formula	space group	system	method	remark	result	experiment
TiAs (titanium monoarsenide)	P-6m2	biaxial ε∥ = -1%, (0001) plane	AM05	-	DOS near EF (about ±0.2 eV) 0.923 states/eV per atom; Fermi velocity averaged over the Fermi surface 2.435 10⁵ m/s; near-EF spin polarization -20.87 %; maximum spin magnetic moment on a single atom 0.481 Bohr magnetons; strain energy per atom 1.775 meV/atom; ⟨σ∥⟩ (tension positive) -1.476 GPa	-
ScPd2Mg2	P-3m1	on the lattice of ScPd2In2	r²SCAN	-	electrical resistivity at 300 K 15 μΩ-cm	-
Ir2Nb2Sr	I4/mmm	-	DFT-LDA	-	computed bandgap energy 0.0 eV	-
Cd4ZnS4Te	I-4	-	GGA-PBEsol	-	enthalpy of formation -0.6 eV/atom	-
CdZr5	Cmmm	-	r²SCAN	doubtful: the average over energy may be far from the value at the Fermi level itself, and can even change the other way	DOS near EF (about ±0.2 eV) 1.081 states/eV per atom	-
Pt2PdCs2Se4	Fmmm	-	MS2	doubtful: it includes the strain energy of another functional's geometry	enthalpy of formation -0.7 eV/atom	-
ZnRa2SeO6	Fm-3m	-	PET-MAD-S 1.6 (machine-learned potential)	-	volume 13 Å³ per atom	-
Sn2TeS6	P-31m	-	HSE06+D3(BJ)	-	computed bandgap energy 1.1 eV	-
InS	F-43m	-	MS-B86bl	doubtful: it includes the strain energy of another functional's geometry	enthalpy of formation -0.1 eV/atom	InS (Pnnm): formation enthalpy = -0.7157 eV/atom (298.15 K)
Al2BAs3	I-4m2	in the Al2BP3 lattice	B3LYP	-	computed bandgap energy 2.0 eV	-
O1-nickel(IV) oxide	-	-	r2SCAN+D3(BJ)	-	unit cell dimension a 2.780 Å; unit cell dimension c 4.351 Å; density ρ 5.170 g/cc; avg. NN distance rNN 1.861 Å	-
NiHfSc	P4/nmm	-	GGA-PBEsol	-	in-plane ρ0 × λ (⊥ c) 13.40 10⁻¹⁶ Ω m²; c-axis resistivity–mean free path product 14.39 10⁻¹⁶ Ω m²; Voigt-Reuss-Hill Poisson ratio ν_VRH 0.333; longitudinal sound velocity vl (polycrystalline) 4.303 km/s; transverse sound velocity vt of the polycrystalline aggregate 2.153 km/s; Debye temperature derived from elastic moduli 268.8 K	-
K3RbPd2H4	Amm2	-	GGA-PBEsol	-	electron effective mass m* 0.30 m_e	-
SnInMg2Sr	I4mm	-	HSE	-	bulk modulus K 41 GPa	-
ScCeSi	I4/mmm	biaxial ε∥ = -2%, (001) plane	HSE	-	DOS near EF (about ±0.2 eV) 0.314 states/eV per atom; near-EF spin polarization 46.65 %; maximum spin magnetic moment on a single atom 1.234 Bohr magnetons	unstrained ScCeSi (P-1): ordered moment = 1.51 μB (for Ce, 1.5 K, neutron powder diffraction)
WNiF6	R-3	-	DFT-LDA	doubtful: it includes the strain energy of another functional's geometry	enthalpy of formation -2.3 eV/atom	-
GaAl3N4	C2/m	-1.5% biaxial strain in the (001) plane	r²SCAN	-	unit cell dimension a 9.436 Å; length of lattice vector b 2.844 Å; unit cell dimension c 5.039 Å; density ρ 5.142 g/cc; avg. NN distance rNN 2.002 Å; shortest Ga–neighbor distance in the first coordination shell 2.047 Å	-
AuTa3	P4/mmm	-	PET-OMAD-S (machine-learned potential)	-	bulk modulus K 196 GPa	-
ordered GdAs0.2Sb0.8	I4/mmm	-	GGA-PBEsol	-	DOS near EF (about ±0.2 eV) 0.144 states/eV per atom; near-EF spin polarization 17.54 %; maximum spin magnetic moment on a single atom 6.793 Bohr magnetons; Hill shear modulus 37.10 GPa; Young's modulus E in the Hill approximation 93.23 GPa; elastic stiffness constant C11 110.8 GPa	-
AgPt2Mg3	P4/mmm	-	BEEF-vdW	-	enthalpy of formation -0.6 eV/atom	-
Ag2AlGaS3Te	P1	-	WC	-	volume 23 Å³ per atom	-
Na3PS3	R3m	-	SevenNet-l3i5 (machine-learned potential)	-	enthalpy of formation -0.8 eV/atom	-
GaAuCaSr	R3m	in the SrCaRhGa lattice	r²SCAN	-	DOS near EF (about ±0.2 eV) 0.799 states/eV per atom; Fermi velocity averaged over the Fermi surface 3.831 10⁵ m/s; intraband plasma frequency ωp (isotropic average) 4.055 eV; in-plane Drude plasma frequency 4.546 eV; c-axis Drude plasma frequency 2.830 eV; directionally averaged resistivity–mean free path product 16.93 10⁻¹⁶ Ω m²	-
Zn2V	P6/mmm	in the VCu2 lattice	MS2	-	magnetization M 0.5 μB/atom	-
IrCo3Sb4TeSe3	R3	-	r²SCAN	-	computed bandgap energy 0.7 eV	-
Co2TaMg	P4/mmm	biaxial ε∥ = -0.8%, (001) plane	r2SCAN+SOC	-	DOS near EF (about ±0.2 eV) 0.473 states/eV per atom; maximum spin magnetic moment on a single atom 0.985 Bohr magnetons; maximum absolute site-resolved orbital moment m_orb 0.034 Bohr magnetons	-
Sr2AlNbO6 (strontium aluminum niobate)	Fm-3m	-	evGW@r2SCAN	-	computed bandgap energy 5.5 eV	-
PdRuSi	P4/nmm	-	r²SCAN	-	unit cell dimension a 3.912 Å; density ρ 8.823 g/cc; avg. NN distance rNN 2.329 Å; Ru–neighbour distance averaged over the 8 closest atoms 2.567 Å	-
MgPt2Zn3	P6/mmm	-	GGA-PBEsol	-	elastic stiffness constant C33 303.1 GPa; elastic stiffness constant C44 53.42 GPa; Voigt-Reuss-Hill Poisson ratio ν_VRH 0.354; longitudinal sound velocity vl (polycrystalline) 4.220 km/s; transverse sound velocity vt of the polycrystalline aggregate 2.008 km/s; Debye temperature derived from elastic moduli 267.3 K	-
ordered HgSe0.75Te0.25	R3m	biaxial ε∥ = -2.4%, (11-20) plane	PET-MAD-S 1.6 (machine-learned potential)	-	strain energy per atom 7.164 meV/atom; ⟨σ∥⟩ (tension positive) -1.552 GPa	-
Sc3LuN4	P4/mmm	-	r²SCAN	-	volume 12 Å³ per atom	-
Sn2Ag2Ba	I4/mmm	biaxial ε∥ = +1.5%, (100) plane	HISS	-	volume 28 Å³ per atom	unstrained Sn2Ag2Ba (I4/mmm): volume = 26.26 Å³/atom (diffraction)